At the WC level, SnAg$_{4}$Sc$_{5}$ (space group P4/mmm) (at the lattice parameters of Sc$_{5}$Ag$_{4}$Al) (remark: doubtful: the average over energy may be far from the value at the Fermi level itself, and can even change the other way) shows a mean density of states in a window of roughly ±0.2 eV centred on E$_{F}$ of 0.904 states/eV per atom.
At the HSE06 level, PuSi (space group F-43m) (remark: not the ground state) shows a net magnetic moment μ of 2.23 Bohr magnetons per atom. In the lab, PuSi (Pnma) shows a saturation moment per atom of 0.165 μB (saturation magnetisation).
At the PBEsol+SOC level, Ni3In2 (space group P-3m1) (on the lattice of Au3In2) shows a net magnetic moment μ of 0.14 Bohr magnetons per atom.
At the r2SCAN+D4 level, Fr$_{2}$AsOF$_{5}$ (space group I4mm) (uniaxial strain ∥ [110]: -2.4%) shows an electron effective mass m* of 0.66 m0.
According to GFN1-xTB (tight binding), TaMo3Se8 (space group P-6m2) (remark: doubtful: it relaxed to a cell whose proportions differ from the given one's by over 8%) has a cell volume per atom of 19.8 Å^3/atom.
According to TM, PbGeAs$_{2}$ (space group I$\bar{4}$2d) (remark: doubtful: it relaxed to a cell whose proportions differ from the given one's by over 8%) has a calculated band-gap energy of 0.00 eV.
At the PBEsol+DMFT level, NiCu$_{3}$Pd$_{4}$Mn (space group Fmm2) shows a largest long-lived d-shell local moment in the paramagnetic state of 3.885 Bohr magnetons and a largest equal-time local magnetic moment of any d shell of 3.986 Bohr magnetons.
According to HSE06, Hf6NO (space group P-3) (+2% biaxial strain in the (0001) plane) has a mean density of states in a window of roughly ±0.4 eV centred on E$_{F}$ of 0.376 states/eV per atom.
According to r2SCAN+SOC, Rh$_{7}$Ti (space group Fm$\bar{3}$m) (-2% (110) biaxial strain) has a cell volume per atom of 13.4 Å^3/atom.
According to r²SCAN, WVTa$_{4}$ (space group C2/m) ([010], [001] shear strain component = +2.25%) has a mean density of states in a window of roughly ±0.2 eV centred on E$_{F}$ of 1.188 states/eV per atom, a ΔE vs. the undeformed cell of 2.117 meV per atom and a stress in shear of 1.480 GPa.
According to MGGAC, CaHfN2 (space group P4/nmm) has a median of the optical transition energies of 6.686 eV.
At the GGA-PBEsol level, WIr2Co (space group Amm2) shows a ΔH$_{f}$ of -0.28 eV atom⁻¹.
At the MEAM (force field) level, bcc Cr (-0.5% (001) biaxial strain) shows a cell volume per atom of 11.9 Å^3/atom. In the lab, unstrained Cr (Im-3m) shows a volume of 11.99 Å³/atom (diffraction).
At the vdW-DF2 level, Cu$_{3}$SrSi$_{4}$O$_{12}$ (space group Im$\bar{3}$) shows a maximum local spin moment of 0.601 Bohr magnetons.
According to PBEsol+SOC, ZnNi$_{2}$Co (space group P4/mmm) has a mean density of states in a window of roughly ±0.2 eV centred on E$_{F}$ of 0.893 states/eV per atom, a maximum local spin moment of 1.681 Bohr magnetons and a magnitude of the largest atomic orbital magnetic moment of 0.081 Bohr magnetons.
According to HSE06, Y$_{5}$SiS$_{4}$ (space group I4/m) has a cell volume per atom of 21.8 Å^3/atom.